Simulation summary

HgZn2Se3 in Imm2, (100) surface, 4.1 Å film
functional: HSE06@PBE
calculated band gap E_g: 2.78 eV

Hf, thin (101̄0)-oriented layer, thickness: approx. 11 Å
functional: LDA
calculated band gap E_g: 0.00 eV

Li₂CaGeO₄ (100) surface in I4̄2m, film thickness 10.3 Å
functional: HSE06@PBE
calculated band gap E_g: 5.34 eV

MgSc₂Ga₂ (100) surface in P4/mbm, film thickness 14.5 Å
functional: PBEsol
calculated band gap E_g: 0.00 eV

B2CTe, sheet
functional: HSE06
calculated band gap E_g: 0.00 eV

InGaAlAs3 in P3m1, (11-20) surface, 4.2 Å film
functional: r²SCAN
calculated band gap E_g: 2.05 eV

SnSiO4 in P-421m
functional: RPBE
calculated band gap E_g: 1.60 eV

rhombohedral Bi2Se3 in R-3m
functional: HSE06@PBE
calculated band gap E_g: 0.51 eV
observed: band gap = 0.27 eV (tetradymite, 298 K)

ε-In₂S₃
functional: HSE06@PBE
calculated band gap E_g: 1.09 eV
observed: In2S3 (beta, tetragonal, I41/amd): band gap = 2.0 eV (single crystal, optical absorption)

OsFe2NiB4 in Pm
functional: PBE
calculated band gap E_g: 0.00 eV

Mo2S3Te in Cm
functional: HSE06@PBE
calculated band gap E_g: 1.26 eV

Mg₃ZnO₄ in Pm3̄m
functional: vdW-DF-cx
calculated band gap E_g: 2.27 eV

NbW2S4Se2 in Cm, sheet, 2 layers
functional: rev-vdW-DF2
calculated band gap E_g: 0.00 eV

GeSiO4 in P-421m, (100) surface, 8.6 Å film
functional: HSE06@PBE
calculated band gap E_g: 4.79 eV

MgZnSiO₄ in Imma
functional: PBEsol
calculated band gap E_g: 3.13 eV

α-CdSO₄ (100) surface in Pmn2₁, film thickness 9.8 Å
functional: HSE06@PBE
calculated band gap E_g: 4.86 eV

MgGeO₃ in R32
functional: GW (G0W0 from PBE)
calculated band gap E_g: 4.84 eV
observed: MgGeO3 (Pbca): optical gap = 5.68 eV (polycrystal, 295 K, diffuse reflectance)

LiHg₃, thin (0001)-oriented layer, ~7 Å thick, outermost Hg replaced by Zn
functional: LDA
calculated band gap E_g: 0.00 eV

InBNP in R3m
functional: HSE06
calculated band gap E_g: 0.83 eV

FeAl, thin (110)-oriented layer, ~8 Å thick, outermost Al replaced by Sn
functional: PBEsol
calculated band gap E_g: 0.00 eV

CsAuO in Cmcm
functional: HSE06@PBE
calculated band gap E_g: 2.49 eV

Na₃Cl₂Br in P6̄m2
functional: LAK
calculated band gap E_g: 4.60 eV

alpha-SnO, 2D form, 1-layer
functional: rVV10
calculated band gap E_g: 2.95 eV
observed: SnO (P4/nmm): optical gap = 4.2 eV (nanostructure, 1 layer, electron energy-loss onset)

NaBiSeTe in R3m, (11-20) surface, 6.5 Å film
functional: HSE06
calculated band gap E_g: 1.19 eV

BaSrCuO2Br in R3m
functional: HSE06
calculated band gap E_g: 4.08 eV

HfZr₂S₆ (112̄0) surface in P3̄m1, film thickness 4.7 Å
functional: HSE06
calculated band gap E_g: 1.18 eV

In₂AlP₃ (010) surface in Cc, film thickness 3.5 Å
functional: HSE06@PBE
calculated band gap E_g: 2.92 eV

ZrO₂ (100) surface in P4₂/nmc, film thickness 3.6 Å
functional: PBEsol
calculated band gap E_g: 3.55 eV
observed: bulk ZrO2 (tetragonal, P42/nmc): band gap = 5.8 eV

TaVC2 in P4/mmm
functional: WC
calculated band gap E_g: 0.00 eV

KAlTe₂ (101) surface in I4/mcm, film thickness 10.7 Å
functional: HSE06@PBE
calculated band gap E_g: 2.65 eV

Ni2PAs in P-6m2, (11-20) surface, 7.0 Å film
functional: r²SCAN
calculated band gap E_g: 0.00 eV

LaLuO₃ (112̄0) surface in P3m1, film thickness 3.8 Å
functional: PBE
calculated band gap E_g: 2.92 eV
observed: bulk LaLuO3 (perovskite, Pnma): optical gap = 5.6 eV